Calculated properties

At the MACE-MPA-0 (machine-learned potential) level, B2 TiZn shows a B_0 of 107 GPa.
According to DFT-PBE, Hf4PdCd intermetallic in C2/m, monoclinic (ε_[010] = -2%, uniaxial) has a volume per atom of 20.7 Å3/atom.
According to DFT-PBE, tantalum indium selenide (TaInSe2) in P-6m2, hexagonal (remark: doubtful: it includes the strain energy of another functional's geometry) has a formation energy of -0.64 eV per atom.
According to MACE-MPA-0 (machine-learned potential), scandium titanium nitride (ScTi3N4) in Cmmm, orthorhombic has a formation energy of -1.82 eV per atom.
At the DFT (LDA) level, Mn3FeSi4 in R3 (+3% shear strain between [0001] and [11-20]) shows a computed bandgap of 0.00 eV.
At the DFT-PBE level, TaAl12 intermetallic in Im-3, cubic shows a volume per atom of 17.3 Å3/atom.
At the DFT (r2SCAN) level, indium oxide (In2O3) in P3_121, trigonal ((11-20)-plane biaxial strain: +0.5%) shows a volume per atom of 12.3 Å3/atom. Measurements on unstrained In2O3 (R-3c) find a volume of 12.61 Å³/atom (diffraction).
According to DFT-PBE, hafnium titanium zirconium oxide (HfTiZr2O8) in I-42m, tetragonal ((110)-plane biaxial strain: +0.75%) has an ε(0) of 38.4.
At the DFT (LDA) level, ordered Sn0.5Si0.5O2 in P6_3mc, hexagonal (remark: doubtful) shows a hole effective mass (harmonic mean over directions) of 2.741 m_0.
According to PET-MAD-S 1.6+D3(BJ) (machine-learned potential), ordered Ga0.8Al0.2Sb in I-4, tetragonal (remark: without LO-TO splitting) has an ω_max(Γ) of 312 cm^-1.
At the DFT-PBEsol level, hafnium tantalum carbide (Hf2TaC3) in P-3m1, trigonal (in the unit cell of Hf2ZrC3) shows an average nearest-neighbor distance ⟨d_NN⟩ of 2.300 Å and an average distance from the Ta site to its 6 nearest neighbors of 2.277 Å.
According to PBE+D3, cinnabar-type HgTe has a volume per atom of 31.3 Å3/atom. Experiment gives HgTe (F-43m) a volume of 33.50 Å³/atom (diffraction).
At the DFT-PBEsol level, zinc sulfide (ZnS) in R3m, rhombohedral shows a volume per atom of 19.2 Å3/atom. In experiments on ZnS (4-layer polytype, P63mc), the volume is 19.81 Å³/atom (diffraction).
According to Stillinger-Weber (force field), ordered HgS0.5Se0.5 in P-4m2, tetragonal ((001)-plane biaxial strain: -0.5%) (remark: without LO-TO splitting) has an ω_max(Γ) of 339 cm^-1.
According to DFT-PBE, ordered Ge0.5Si0.5O2 in P-3m1, trigonal has a volume per atom of 19.2 Å3/atom.
According to PET-OMAD-S (machine-learned potential), B4AlSb5 in Imm2, orthorhombic (remark: without LO-TO splitting) has an ω_max(Γ) of 600 cm^-1.